When double perovskite Sr2LuNbO6 is calculated with DFT-HSE06, the volume per atom is 14 Å³ per atom.
We ran PET-OMAD-S+D3(BJ) (machine-learned potential) on rhombohedral HfPt2S6 (space group No. 148) (remark: doubtful: it relaxed to a cell whose proportions differ from the given one's by over 8%) and found that its volume per atom is 18 Å³ per atom.
When tetragonal Co3Si (space group No. 139) is calculated with SevenNet-0 (machine-learned potential), the volume per atom is 11 Å³ per atom.
When GaNbO4 (space group P2/c) is calculated with DFT-HSE06, the volume per atom is 11 Å³ per atom. As measured, GaNbO4 (C2) has a volume of 12.59 Å³/atom (diffraction).
We ran DFT-PBEsol on monoclinic Ni6Ag2SnPb11 (space group No. 6) and found that its volume per atom is 22 Å³ per atom.
When tetragonal W2Rh3Zn (space group No. 123) is calculated with DFT-r2SCAN, the volume per atom is 14 Å³ per atom.
When tetragonal ScFeSi (space group No. 129) is calculated with DFT-r2SCAN, the volume per atom is 15 Å³ per atom.
We ran DFT-HSE06 on tetragonal Ru2Pd2SbAs (space group No. 115) and found that its volume per atom is 17 Å³ per atom.
We ran DFT-PBEsol on cubic FeIrMnGa (space group No. 216) and found that its volume per atom is 13 Å³ per atom.
We ran DFT-r2SCAN on orthorhombic Pd3Cu2Au3 (space group No. 38) and found that its volume per atom is 15 Å³ per atom.
We ran PET-OMat-S (machine-learned potential) on tetragonal Pb10Mg2Te5Se6S (space group No. 107) and found that its volume per atom is 31 Å³ per atom.
When Mg2CdZnSe4 (space group I-42m) is calculated with DFT-PBEsol, the volume per atom is 26 Å³ per atom.
We ran SevenNet-0 (machine-learned potential) on Cs3PSe2S (space group Cm) and found that its volume per atom is 40 Å³ per atom.
We ran SevenNet-0 (machine-learned potential) on tetragonal Ti3Ru2Rh (space group No. 123) and found that its volume per atom is 15 Å³ per atom.
When GaAl3As2Sb2 (space group Cm) is calculated with DFT-r2SCAN, the volume per atom is 26 Å³ per atom.
When Pd3Tl2SeS (space group R3m) is calculated with DFT-HSE06, the volume per atom is 21 Å³ per atom.